{"compound": "monoclinic Pd₃Se₄", "space_group": "C2/m", "system": "-1% uniaxial strain along [100]", "method": "DFT-HSE06", "V/N [Å³ per atom]": 19.4}
{"compound": "Cr2ZnN", "space_group": "P63/mmc", "method": "DFT-r2SCAN", "bulk modulus B [GPa]": 148}
{"compound": "LaPd3Ni2", "space_group": "P6/mmm", "method": "N12", "formation energy from the elements [eV per atom]": -0.43}
{"compound": "orthorhombic Ca₃ZrTiRuO₉", "space_group": "Amm2", "method": "DFT-HSE06", "magnetization M [μB/atom]": 0.13}
{"compound": "monoclinic ordered Cd₀.₅Zn₀.₅S₀.₅Se₀.₅", "space_group": "P2/m", "method": "SOGGA11", "formation energy from the elements [eV per atom]": -0.47}
{"compound": "orthorhombic Fe₂CoPt₂Ni₃", "space_group": "Pmmm", "method": "DFT-r2SCAN", "remark": "doubtful: it includes the strain energy of another functional's geometry", "formation energy from the elements [eV per atom]": -0.23}
{"compound": "rhombohedral SnGe₃Si₁₀", "space_group": "R3m", "system": "+1% biaxial strain in the (0001) plane", "method": "GFN1-xTB (tight binding)", "remark": "doubtful: the gap is so narrow that the bands may be crossed or inverted", "theoretical minimum direct band gap [eV]": 0.719}
{"compound": "tetragonal FeTi₂Si₂", "space_group": "P4/mbm", "method": "SevenNet-0 (machine-learned potential)", "elastic constant C44 [GPa]": 76.41, "polycrystalline Poisson's ratio ν (Hill average)": 0.317, "isotropic aggregate VP [km/s]": 6.692, "transverse sound velocity vt of the polycrystalline aggregate [km/s]": 3.463, "θD from the mean sound velocity [K]": 482.5}
{"compound": "monoclinic La₄Co₂ZnCd₂", "space_group": "Pm", "system": "+3% biaxial strain in the (001) plane", "method": "DFT-PBEsol", "electronic DOS in a window of about ±0.2 eV centered on the Fermi energy [states/eV per atom]": 0.811, "strain-induced change in total energy [meV atom⁻¹]": 8.460, "average in-plane stress (σxx + σyy)/2 (tensile > 0) [GPa]": 1.976}
{"compound": "tetragonal Ti₈Fe₆IrPt", "space_group": "I4/mmm", "method": "DFT-PBEsol", "electronic DOS in a window of about ±0.4 eV centered on the Fermi energy [states/eV per atom]": 0.765}
{"compound": "ZrMo3", "space_group": "Fm-3m", "method": "SCAN", "electronic DOS in a window of about ±0.2 eV centered on the Fermi energy [states/eV per atom]": 0.785, "Fermi velocity averaged over the Fermi surface [10⁵ m/s]": 6.270}
{"compound": "rhombohedral arsenic", "system": "+4.5% uniaxial strain along [11-20]", "method": "HSE06+D3(BJ)", "strain-induced change in total energy [meV atom⁻¹]": 15.57, "uniaxial stress (tension positive) [GPa]": 5.395}
{"compound": "AgSn5Sb4", "space_group": "I4/mmm", "method": "DFT (LDA)", "theoretical energy gap [eV]": 0.00}
{"compound": "triclinic ordered Hf₀.₅Ti₀.₅ZrO", "space_group": "P1", "system": "at 6 GPa", "method": "DFT-HSE06", "electronic DOS in a window of about ±0.4 eV centered on the Fermi energy [states/eV per atom]": 0.239}
{"compound": "tetragonal Al₂SnTe", "space_group": "I-42d", "method": "DFT-PBEsol", "remark": "without LO-TO splitting", "ω_max(Γ) [cm^-1]": 334}
{"compound": "cubic nickel germanide", "space_group": "P2₁3", "system": "-1% uniaxial strain along [111]", "method": "PET-MAD-S 1.6 (machine-learned potential)", "V/N [Å³ per atom]": 12.8, "lab value": "unstrained NiGe (Pnma): volume 13.40 Å³/atom (diffraction)"}